Computed values

| Formula | Symmetry | System | Method | Remark | Result | experiment |
|---|---|---|---|---|---|---|
| rhombohedral KNbO3 | R3m | - | PBE | without LO-TO splitting | highest phonon wavenumber at q = 0 (without LO–TO splitting) 586 cm⁻¹ | highest zone-centre phonon = 600 cm⁻¹ (A1(TO) frequency) |
| SnBi2Se4 (tin bismuth selenide) | Fmmm, no. 69 | - | LDA | doubtful: it includes the strain energy of another functional's geometry | energy difference ΔE with respect to the I-4m2 ordered configuration 34.95 meV atom⁻¹ | - |
| As2 Cl2 Co2 Ni1 | Cm, no. 8 | [010], [001] shear strain component = +1.5% | PBEsol | - | mean nearest-neighbour distance 2.208 Å; shortest As–neighbor distance in the first coordination shell 2.166 Å; longest center-to-vertex distance in the As coordination polyhedron 2.455 Å | - |
| FeAl | Pm-3m | - | PBE | - | atomic volume 11.9 Å³ per atom | volume = 12.32 Å³/atom (diffraction) |
| CuNi4GaSe8 (copper nickel gallium selenide) | F-43m, no. 216 | +1.5% equibiaxial strain in (110) | PBE | - | mean density of states in a window of roughly ±0.4 eV centred on EF 0.592 states/eV per atom | - |
| Mo1 Re1 S2 Se2 | P3m1, no. 156 | - | LDA | doubtful: it includes the strain energy of another functional's geometry | ΔEf -0.59 eV atom⁻¹ | - |
| Ba2CaWO6 | Fm-3m | - | HSE06@PBE | - | calculated electronic band gap 4.61 eV | Ba2CaWO6 (I4/m): optical gap = 3.6 eV (at room temperature, from the onset of optical absorption) |
| Ti3Fe5 | Im-3m | - | PBEsol | - | ΔEf -0.32 eV atom⁻¹ | - |
| intermetallic Fe2Pd | P-6m2, no. 187 | - | SevenNet-l3i5 (machine-learned potential) | - | atomic volume 13.5 Å³ per atom | - |
| B1 In1 Sb2 | P-4m2, no. 115 | +3% equibiaxial strain in (100) | PBEsol | - | mean density of states in a window of roughly ±0.2 eV centred on EF 0.266 states/eV per atom; average vF 5.665 10⁵ m/s; E_strain 12.30 meV atom⁻¹; half-trace of the in-plane stress tensor (compression negative) 2.012 GPa | - |
| cubic BaTiO3 | Pm-3m | -1% uniaxial strain along [111] | PBEsol | - | atomic volume 12.5 Å³ per atom | unstrained BaTiO3 (Pm-3m): volume = 12.86 Å³/atom (diffraction) |
| NiSe | P42/mmc | +3% uniaxial strain along [001] | PBEsol | - | atomic volume 18.0 Å³ per atom | unstrained NiSe (P63/mmc): volume = 15.55 Å³/atom (diffraction) |
| Bi2RuFeO6 (bismuth ruthenium iron oxide) | C2/m, no. 12 | - | MACE-MPA-0 (machine-learned potential) | - | B0 106 GPa | - |
| ordered K0.5Li0.5NbO3 | R32, no. 155 | - | HSE06@PBE | - | calculated direct band gap 3.826 eV | - |
| ordered KTa0.5Nb0.5O3 | R3m, no. 160 | under an applied pressure of 4 GPa | PBE | - | atomic volume 12.8 Å³ per atom | - |
| rock salt HfN | Fm-3m, no. 225 | - | optB88-vdW | without LO-TO splitting | highest phonon wavenumber at q = 0 (without LO–TO splitting) 482 cm⁻¹ | - |
| ordered Sn0.5Ge0.5Se | - | sheet, uniaxially strained in-plane by +1.6%, normal to a shortest lattice vector | PBEsol | doubtful | EA 3.44 eV | - |
| VAl3O6 (vanadium aluminum oxide) | R3, no. 146 | -3% equibiaxial strain in (0001) | rSCAN | - | largest on-site spin moment 1.826 μB | - |
| VTaSe4 | P-6m2 | -3% biaxial strain in the (0001) plane, other dimensions held | r2SCAN | - | mean density of states in a window of roughly ±0.2 eV centred on EF 0.440 states/eV per atom; spin polarization ratio near the Fermi energy -0.01 %; largest on-site spin moment 1.082 μB | - |
| intermetallic PtNi3Al4 | R3, no. 146 | constrained to the PtNi3Si4 lattice | PBE | doubtful | mean density of states in a window of roughly ±0.2 eV centred on EF 0.238 states/eV per atom | - |
| CuScO2 (copper scandium oxide) | R3m, no. 160 | under an applied pressure of 1.5 GPa | PBEsol | - | atomic volume 12.2 Å³ per atom | CuScO2 (P63/mmc) at ambient pressure: volume = 12.79 Å³/atom (250 K, diffraction) |
| TcN (technetium nitride) | Pm-3m, no. 221 | under an applied pressure of 3 GPa | LAK | - | atomic volume 11.1 Å³ per atom | - |
| Pb2SnTiO6 | R3m | - | PBE | - | atomic volume 13.7 Å³ per atom | - |
| Cu2HgBr4 (copper mercury bromide) | I-42m, no. 121 | - | PET-OMAD-S (machine-learned potential) | without LO-TO splitting | highest phonon wavenumber at q = 0 (without LO–TO splitting) 172 cm⁻¹ | - |